When HfSSe (P3m1) is calculated with DFT-LDA, the volume per atom is 21.9 Å^3/atom.

When YSc4N5 (I4/m) is calculated with PET-OMAD-S+D3(BJ) (machine-learned potential), the formation enthalpy is -2.15 eV atom⁻¹.

When Pb3Ge2Te5 (R-3m) (-1% biaxial strain in the (10-10) plane) is calculated with GGA-PBEsol, the volume per atom is 29.8 Å^3/atom.

When Nb2AlC MAX phase ((11-20) biaxial strain, ε = -0.8%) is calculated with PET-OMAD-S (machine-learned potential), the total energy per atom referenced to zero strain is 1.950 meV/atom and the ⟨σ∥⟩ (tension positive) is -2.786 GPa.

We ran HSE on ordered In0.5Al0.5N (P3m1) (P3m1-ordered, unlike-pair fraction 38%) (remark: doubtful: it includes the strain energy of another functional's geometry) and found that its configurational energy relative to the ordered P3m1 structure containing 25% unlike pairs is -0.099 meV/atom.

When ZnFeCo4S8 (F-43m) is calculated with PET-OMat-S (machine-learned potential), the bulk modulus is 97 GPa.

When Ti3Hf2Nb3Si8 (Pmm2) is calculated with r²SCAN (remark: doubtful: it includes the strain energy of another functional's geometry), the formation enthalpy is -0.42 eV atom⁻¹.

When Rb2LiRhCl6 (P-3m1) is calculated with HSE06@PBE, the theoretical Eg (direct) is 3.427 eV.

We ran MACE-MPA-0 (machine-learned potential) on LaRu3As2 (P6/mmm) ((0001) biaxial strain, ε = -0.8%) and found that its total energy per atom referenced to zero strain is 1.855 meV/atom and its ⟨σ∥⟩ (tension positive) is -2.112 GPa.

We ran GGA-PBEsol on an atomically thin sheet of ScFeCl6 (+2% equibiaxial in-plane strain) (remark: doubtful) and found that its directionally averaged hole effective mass (harmonic mean) is 4.499 m0.

When Pt3Cd3Ga2 (Pmm2) is calculated with MACE-MPA-0 (machine-learned potential), the volume per atom is 18.4 Å^3/atom.

We ran HSE06+D3(BJ) on InCu7O4 (P2/m) and found that its theoretical VBM–CBM gap is 0.52 eV.

When Pt3PO4F3 (R3) is calculated with GGA-PBE, the formation enthalpy is -0.84 eV atom⁻¹.

We ran r²SCAN on In5NAs4 (R3m) (+4.5% shear strain between [0001] and [1-100]) and found that its average nearest-neighbor distance ⟨dNN⟩ is 2.491 Å, its minimum distance from In to its nearest neighbors is 2.163 Å and its longest In bond length in the first coordination shell is 2.643 Å.

We ran BLYP on ZrTiO4 (P2/c) (+1% biaxial strain in the (010) plane) (remark: doubtful) and found that its directionally averaged hole effective mass (harmonic mean) is 1.727 m0.

We ran GGA-PBEsol on ordered Zr0.5Hf0.5GeSi (C2) (uniaxial strain ε = -0.75% along [001]) and found that its volume per atom is 16.6 Å^3/atom.

We ran GGA-PBEsol on Ba3BPO3 (P63/mmc) ((0001) biaxial strain, ε = +2%) and found that its out-of-plane strain ε⊥ for the (0001) orientation is -1.580 %.

We ran GGA-PBEsol on Li5AsO (F-43m) and found that its formation enthalpy is -0.85 eV atom⁻¹.

When HfTaSe4 (C2/m) ((001) biaxial strain, ε = -2%) is calculated with PBE+D3(BJ), the unit-cell parameter a is 13.38 Å, the b is 3.488 Å, the length of lattice vector c is 6.224 Å, the density is 8.586 g/cm^3, the average nearest-neighbor distance ⟨dNN⟩ is 2.606 Å and the minimum distance from Hf to its nearest neighbors is 2.636 Å.

We ran GGA-PBE on ordered Ge0.5Si0.5O2 (C2221) and found that its formation enthalpy is -2.20 eV atom⁻¹.

When Ni6Si2Ge (P-6) is calculated with PET-OMat-S (machine-learned potential), the formation enthalpy is -0.47 eV atom⁻¹.

We ran HSE06@PBE on ordered In0.5Ga0.5N (R3m) (uniaxial ε_[0001] = +1%, ε⊥ = 0) and found that its theoretical VBM–CBM gap is 1.11 eV. In experiments on In0.5Ga0.5N (alloy, wurtzite, P63mc), the band gap is 1.75 eV (film, 295 K, optical absorption).

We ran GGA-PBE on half-Heusler YNiBi and found that its bulk modulus is 80 GPa.

When rocksalt barium selenide is calculated with rSCAN, the Hill shear modulus is 23.17 GPa, the Hill-averaged Young's modulus is 57.92 GPa, the elastic stiffness coefficient c11 is 88.53 GPa, the elastic stiffness coefficient c12 is 13.58 GPa and the elastic stiffness coefficient c44 is 16.62 GPa.